DFT results

compound & symmetry & case & experiment & functional & remark & result \\
\hline
Zr$_{2}$NbBi(110) slab & P4/mmm & 7.8-Å-thick slab & - & DFT (PBEsol) & - & calculated band gap 0.0 eV \\
Pt$_{3}$Cu$_{7}$ & P$\bar{1}$ & neutral vacant Cu site (site 4 of 4), 30-atom supercell, Pt-rich conditions & - & r2SCAN meta-GGA & - & formation energy 1.2 eV \\
PtAg$_{3}$ & Pm$\bar{3}$m & Al on the Ag site, 1 of 24 replaced & - & r2SCAN meta-GGA & - & mean distance from the doped site to its 12 nearest neighbours 2.814 Å; change in volume per atom -0.518 % \\
LaRhPdSi$_{2}$(100) slab & I$\bar{4}$m2 & 8.3-Å-thick slab & - & r²SCAN+SOC & - & calculated band gap 0.0 eV \\
BaZn$_{2}$AsSb(100) slab & P4/nmm & 4.8-Å-thick slab & - & optB88-vdW & - & density of states within about 0.2 eV of the Fermi level 0.344 states/eV per atom \\
Zn$_{3}$Ga$_{2}$Ge$_{3}$N$_{8}$ & Cmm2 & Pb on the Ga site (site 1 of 2), 1 of 4 replaced & - & r2SCAN meta-GGA & - & density of states within about 0.4 eV of the Fermi level 0.081 states/eV per atom \\
CdSiSb2 & I-42d & - & - & HSE06 hybrid DFT & - & calculated band gap 0.9 eV \\
PbSn$_{2}$HgTe$_{4}$ & P2/m & neutral Pb antisite on the Hg site, 32 atoms per supercell, pure elements as reference & - & HSE06 hybrid DFT & doubtful: it includes the strain energy of another functional's geometry & formation energy -0.9 eV \\
α-PbO2-type GeO$_{2}$ & - & Se on the Ge site, 1 of 8 replaced & undoped GeO2 (rutile, P42/mnm): band gap = 4.68 eV (10 K, optical absorption) & mTASK & - & calculated widest gap near the Fermi level 3.060 eV; calculated gap between filled and empty levels 3.060 eV \\
Pd$_{8}$AuSn$_{2}$ & P$\bar{1}$ & Ga on the Sn site, 1 of 6 replaced & - & HSE06 hybrid DFT & doubtful: it includes the strain energy of another functional's geometry & substitution energy -0.1 eV \\
RbMgCrF$_{6}$(11$\bar{2}$0) slab & P312 & 10.5-Å-thick slab & - & DFT (PBEsol) & - & largest spin moment on one atom 2.503 μB \\
Zr3O & R-3c & Bi substituting for Zr, 1 in 24 & - & PET-OMat-S (machine-learned potential) & - & substitution energy 1.2 eV \\
TiV$_{5}$S$_{6}$ & P$\bar{3}$1m & - & - & RPA@r²SCAN & - & formation energy -1.2 eV per atom \\
Ta5VMo4 & P4/mmm & - & - & r2SCAN meta-GGA & - & density of states within about 0.2 eV of the Fermi level 0.875 states/eV per atom \\
ZnHfN$_{2}$ & P3m1 & - & - & HSE06 hybrid DFT & - & calculated widest gap near the Fermi level 3.366 eV; calculated gap between filled and empty levels 3.366 eV \\
VCo$_{8}$(110) slab & I4/mmm & 5.2-Å-thick slab & - & DFT (PBEsol) & doubtful & density of states within about 0.2 eV of the Fermi level 1.573 states/eV per atom; spin polarisation near the Fermi level -70.82 %; largest spin moment on one atom 1.623 μB \\
La2Rh3ZnGe4 & P-4m2 & neutral Zn-on-Rh antisite (4-fold site), 30-atom cell & - & DFT (PBEsol) & - & density of states within about 0.4 eV of the Fermi level 0.536 states/eV per atom \\
MgLaSn & P6$_{3}$/mmc & - & - & HISS & - & density of states within about 0.4 eV of the Fermi level 0.413 states/eV per atom \\
Ti$_{2}$GaN & - & thin (11$\bar{2}$0)-oriented layer, thickness ≈ 9 Å, indices referred to the ordered cell & - & DFT-LDA & - & calculated band gap 0.0 eV \\
Sc$_{5}$HfN$_{4}$ & - & thin (100)-oriented layer, thickness t ≈ 13 Å (ordered-cell indices), Al substitution at the outermost Sc sites & - & DFT-LDA & - & density of states within about 0.2 eV of the Fermi level 0.476 states/eV per atom \\
ScRuCo$_{2}$C & P4/mmm & - & - & LDA (VWN) & - & magnetic moment 0.1 μB per atom \\
MgYAg & P$\bar{6}$2m & - & - & WC & - & density of states within about 0.4 eV of the Fermi level 0.865 states/eV per atom \\
Ag$_{2}$In$_{2}$GeO$_{6}$(110) slab & C2/m & 9.4-Å-thick slab & - & HSE06 hybrid DFT & - & mean distance to the nearest neighbour 1.981 Å; distance between the film's outermost nuclei 7.711 Å; shortest distance between two atoms 1.852 Å \\
CePdSb & P6$_{3}$/mmc & - & CePdSb (phase not stated): ordered moment = 0.9 μB (for Ce, low temperature) & DFT (PBEsol) & - & density of states within about 0.4 eV of the Fermi level 2.803 states/eV per atom; largest spin moment on one atom 0.867 μB \\